compound & space group & functional & atomic volume [Å³ per atom] & observed \\
\hline
Dy2MgTiO6 & P21/c & r2SCAN+rVV10 & 11.1 & - \\
As4 Ru1 & #15 & r2SCAN+rVV10 & 19.3 & - \\
Er3 Hg4 Mg1 & #229 & LDA & 22.2 & - \\
Al5 N3 O3 & #25 & r²SCAN & 11.3 & - \\
CsLiGa2S2Br4 & P1 & HSE06 & 31.3 & - \\
B6 S1 Zr4 & #187 & r²SCAN & 11.5 & - \\
Ag1 Ge1 Na1 S3 & #9 & r²SCAN & 23.8 & - \\
mercury(I) perrhenate & #2 & r2SCAN+rVV10 & 16.6 & - \\
Sc2Os3Al & P63/mmc & LDA & 15.9 & - \\
ReB2-type ruthenium diboride & - & r²SCAN & 8.9 & RuB2 (Pmmn): volume 8.97 Å³/atom (diffraction) \\
B1 Lu3 S6 & #36 & r2SCAN+D3 & 20.0 & - \\
Be2 Cr1 Te3 & #131 & r²SCAN & 25.1 & - \\
O4 Pt1 V1 & #113 & r2SCAN+U & 10.3 & - \\
inverse perovskite La$_3$InO & - & r²SCAN & 26.4 & - \\
B4 Sc3 Zn1 & #47 & r²SCAN & 12.1 & - \\
ordered Bi$_6$W$_{0.5}$Mo$_{1.5}$TeO$_{18}$ & #1 & r²SCAN & 13.6 & - \\
Ge1 Si3 Ti1 V1 & #151 & r²SCAN & 13.7 & - \\
Ce1 La1 N3 Sr1 & #156 & r²SCAN & 17.7 & - \\
Cs1 P3 Sn1 Zn2 & #40 & r²SCAN & 24.3 & - \\
zinc silicate-III & #62 & r2SCAN+rVV10 & 12.2 & Zn2SiO4 (R-3): volume 12.46 Å³/atom (diffraction) \\
Ag2 In2 S4 Ti1 & #132 & r2SCAN+rVV10 & 24.8 & - \\
AuPS4 & P-1 & rev-vdW-DF2 & 25.4 & volume 26.50 Å³/atom (diffraction) \\
Ag1 Na1 O8 Sc2 Zn4 & #166 & r²SCAN & 12.3 & - \\
Ti4WO11 & Pmm2 & HSE06 & 12.1 & - \\